DFT results

With WC, we obtain for trigonal Al₂Ni (#164) (remark: doubtful: it includes the strain energy of another functional's geometry) an E_form of -0.31 eV atom⁻¹. With PBEsol+D3(BJ), we obtain for a free-standing 2D crystal of monoclinic Ga₃In₃S₂Se₄ (#8) (1L) (remark: doubtful: it includes the strain energy of another functional's geometry) an E_form of -0.44 eV atom⁻¹. With GGA-PBE, we obtain for monoclinic Ge₂O₆Ti (#5) an E_form of -2.09 eV atom⁻¹. Calculations on trigonal Na₄O₆SeTe (#143) with MACE-MPA-0+D3(BJ) (machine-learned potential) yield an E_form of -1.65 eV atom⁻¹. Calculations on cubic CSi₃Ta₄ (#221) with GGA-PBE yield an E_form of 0.10 eV atom⁻¹. With PBE+D3(BJ), we obtain for trigonal titanium disulphide (TiS₂) (#164) an E_form of -1.41 eV atom⁻¹. Experimentally, it has a formation enthalpy of -407.1 kJ/mol (hexagonal, 298 K). With DFT-LDA, we obtain for orthorhombic AuCoIn₂ (#65) (remark: doubtful: it includes the strain energy of another functional's geometry) an E_form of 0.01 eV atom⁻¹. With LAK, we obtain for tetragonal ordered Hf₀.₅Ti₀.₅O₂ (#109) (remark: doubtful: it includes the strain energy of another functional's geometry) an E_form of -3.64 eV atom⁻¹. In experiments on HfTiO4 (orthorhombic alpha-PbO2 type, disordered, Pbcn), the formation enthalpy is -2034 kJ/mol (powder, 298 K, oxide-melt solution calorimetry with tabulated oxide enthalpies). With r²SCAN, we obtain for 2H-WTe2 (P63/mmc) (remark: doubtful: it includes the strain energy of another functional's geometry) an E_form of -0.08 eV atom⁻¹. In the lab, WTe2 (Pmn21) shows a formation enthalpy of -38 kJ/mol (single crystal, 298.15 K, fluorine combustion calorimetry). Calculations on orthorhombic BiBr₂S₂Sb (#31) with PET-OMat-S+D3(BJ) (machine-learned potential) yield an E_form of -0.70 eV atom⁻¹. With GGA-PBE, we obtain for Mg4SnSiO8 (F-43m) an E_form of -2.44 eV atom⁻¹. With r²SCAN, we obtain for a free-standing 2D crystal of tetragonal ordered NiSe₀.₅Te₀.₅ (#99) (1L) (remark: doubtful: it includes the strain energy of another functional's geometry) an E_form of -0.13 eV atom⁻¹. With PET-MAD-S 1.6 (machine-learned potential), we obtain for In4SbAs3 (Cm) an E_form of -0.33 eV atom⁻¹. Calculations on monoclinic CGe₄Si₃Sn₂ (#8) with r2SCAN+D3(BJ) (remark: doubtful: it includes the strain energy of another functional's geometry) yield an E_form of 0.25 eV atom⁻¹. With GGA-PBE, we obtain for cubic Li₃NbTe₄ (#215) an E_form of -0.75 eV atom⁻¹. Calculations on tetragonal ordered Ge₀.₅SiSn₀.₅C (#119) with GGA-PBEsol yield an E_form of 0.44 eV atom⁻¹. Calculations on tetragonal Al₂CoRu (#123) with PW91 (remark: doubtful: it includes the strain energy of another functional's geometry) yield an E_form of -0.60 eV atom⁻¹. With r2SCAN+D3(BJ), we obtain for monoclinic HfS₈SnZr₂ (#8) an E_form of -1.52 eV atom⁻¹. With DFT-LDA, we obtain for hexagonal N₂TaV (#174) an E_form of -1.76 eV atom⁻¹. Calculations on Cd2SiGeO6 (R-3) with RPBE (remark: doubtful: it includes the strain energy of another functional's geometry) yield an E_form of -1.33 eV atom⁻¹. Calculations on rhombohedral CaGe₂MgSi₂ (#160) with GGA-PBE (remark: doubtful: it includes the strain energy of another functional's geometry) yield an E_form of -0.18 eV atom⁻¹. With r²SCAN, we obtain for orthorhombic Ge₂HfO₁₆Si₃Sn₂ (#25) an E_form of -2.33 eV atom⁻¹. With PW91, we obtain for KNaBiNbO6 (F-43m) (remark: doubtful: it includes the strain energy of another functional's geometry) an E_form of -1.78 eV atom⁻¹. With r²SCAN, we obtain for a free-standing 2D crystal of monoclinic Se₄SnTi (#10) (1L) (remark: doubtful: it includes the strain energy of another functional's geometry) an E_form of -0.78 eV atom⁻¹. Calculations on tetragonal CdNi₂O₄ (#141) with GGA-PBE yield an E_form of -0.85 eV atom⁻¹. With r²SCAN, we obtain for cubic ditantalum carbide (Ta₂C) (#227) an E_form of -0.54 eV atom⁻¹. Measurements on Ta2C (P-3m1) find a formation enthalpy of -208.4 kJ/mol (298.15 K). Calculations on tetragonal Ga₂InSb₃ (#119) with PBEsol+D3(BJ) (remark: doubtful: it includes the strain energy of another functional's geometry) yield an E_form of -0.03 eV atom⁻¹. With GGA-PBE, we obtain for InGa2Al2P5 (Cm) an E_form of -0.46 eV atom⁻¹. With r²SCAN, we obtain for orthorhombic manganese monoarsenide (MnAs) (#62) (remark: doubtful: it includes the strain energy of another functional's geometry) an E_form of -0.25 eV atom⁻¹. Measurements on MnAs (P63/mmc) find a formation enthalpy of -56.91 kJ/mol (powder). With PET-OMAD-S (machine-learned potential), we obtain for ZrSiC2 (P3m1) an E_form of -0.03 eV atom⁻¹. Calculations on orthorhombic O₃SZr₂ (#31) with r²SCAN yield an E_form of -3.02 eV atom⁻¹. Calculations on cubic N₄Th₃Y (#221) with DFT-LDA yield an E_form of -1.94 eV atom⁻¹.